DFT results

When IrBeSi (P4/nmm) is calculated with r2SCAN meta-GGA, the calculated band-gap energy is 0.00 eV.

We ran HSE06 hybrid DFT on LiBO2 (Ima2) and found that its calculated band-gap energy is 6.36 eV. When LiBO2 (P21/c) is measured, the optical gap is 7.56 eV (vacuum-UV transmission cutoff).